When Li2F3 (space group R-3c) is calculated with SevenNet-l3i5 (machine-learned potential), the average volume per atom is 9.9 Å3/atom. When MnPdNi6 (space group P4/mmm) is calculated with DFT (PBEsol), the average volume per atom is 11.2 Å3/atom. We ran DFT (PBE) on rhombohedral SnSiWO$_{6}$ (space group R3, no. 146) (uniaxial strain ε = +0.5% along [0001]) and found that its average volume per atom is 13.4 Å3/atom. We ran DFT (r2SCAN) on monoclinic NiPtGe$_{2}$ (space group P2$_{1}$/c, no. 14) and found that its average volume per atom is 14.8 Å3/atom. When HfTa3Si4 (space group Pmm2) is calculated with PET-OMat-S (machine-learned potential), the average volume per atom is 16.6 Å3/atom. We ran PET-OMAD-S+D3(BJ) (machine-learned potential) on trigonal Se (P = 6 GPa) and found that its average volume per atom is 20.2 Å3/atom. In the lab, Se (P3221) at ambient pressure shows a volume of 27.10 Å³/atom (diffraction). When tetragonal CrBa$_{2}$Si$_{2}$O$_{8}$ (space group P4bm, no. 100) is calculated with MACE-MPA-0 (machine-learned potential), the average volume per atom is 15.0 Å3/atom. We ran PET-OMat-S+D3(BJ) (machine-learned potential) on tetragonal ordered Ba$_{0.5}$Sr$_{0.5}$HfO$_{3}$ (space group P4/mmm, no. 123) ((110) plane strained biaxially by +1.6%) and found that its average volume per atom is 14.5 Å3/atom.